| compound | space group | experimental value | theory | result |
|---|---|---|---|---|
| PdGa5 | P-62m | PdGa5 (I4/mcm): volume 17.33 Å³/atom (diffraction) | HSE | volume 17 Å³/atom |
| HfVInC | P-3m1 | - | GGA-PBEsol | elastic constant C33 251.9 GPa; elastic constant C44 97.85 GPa; Poisson's ratio (Hill average) 0.224; longitudinal speed of sound in a polycrystal 5.309 km/s; transverse speed of sound in a polycrystal 3.167 km/s; elastic Debye temperature 421.4 K |